Calculations on a sheet of HfPtSe2Te2 (Pm, No. 6) (1-layer-thick film) with PBE+D3(BJ) (remark: doubtful) yield a work function φ of 4.30 eV. With rSCAN, we obtain for Ca4SiI2Br2 (P-42m, No. 111) (remark: doubtful: it includes the strain energy of another functional's geometry) an energy relative to the composition-weighted average of Ca4SiBr4 and Ca4SiI4 in their P-43m forms of -2.542 meV per atom. With AM05, we obtain for GeSiCSn (P3m1, No. 156) a D(E) averaged from about 0.4 eV below to about 0.4 eV above EF of 0.087 states/eV per atom. Calculations on CdSbS2Br (C2/m, No. 12) with PBEsol yield a calculated largest eigenvalue gap in the neighborhood of the Fermi level of 1.551 eV and a calculated energy of the lowest unoccupied state relative to the highest occupied state of 1.551 eV. With HSEsol, we obtain for the (11-20) surface of ordered Sn0.5Ge0.25Si0.25 (R3m, No. 160) (6.4 Å film with H-terminated surfaces) an ionization energy of 5.07 eV. In the lab, BN (hexagonal (h-BN), P63/mmc) shows a smallest direct gap of 6.45 eV (film, doped, 300 K, photocurrent excitation spectroscopy). With r2SCAN+rVV10, we obtain for a sheet of BN (boron nitride) (P-6m2, No. 187) (number of layers: 3) a calculated direct band gap of 5.191 eV. Calculations on Pd3Pt5Ge4Si4 (Cm, No. 8) with PET-OMAD-S (machine-learned potential) yield a bulk modulus B of 163 GPa. With optB86b-vdW, we obtain for the (11-20) surface of AlBN2 (P3m1, No. 156) (8.6 Å thick film) an ionization energy of 5.33 eV. Experiment gives SiO2 (quartz, P3121) a mean surface energy of 0.78 J/m² (powder). With PBE, we obtain for the (0001) surface of quartz (silicon(IV) oxide) (P3121, No. 152) (9.1 Å thick film) a surface energy of 2.18 J/m2. In the lab, KNdTe2 (R-3m) shows a volume of 36.97 Å³/atom (diffraction). Calculations on KNdTe2 (R-3m, No. 166) with PBEsol yield a volume of 36.2 A^3/atom. Calculations on the (110) surface of fluorite-type titanium(II) hydride (13.9 Å thick film) with r2SCAN+rVV10 (remark: doubtful: it includes the strain energy of another functional's geometry) yield a surface energy of 1.94 J/m2. With PBE, we obtain for gold replacing cadmium (site 5 of 8) in Cd8Zn4Se5S3Te4 (P1, No. 1) (12.5% Au substitution) a calculated largest eigenvalue gap in the neighborhood of the Fermi level of 0.366 eV and a calculated energy of the lowest unoccupied state relative to the highest occupied state of 0.000 eV.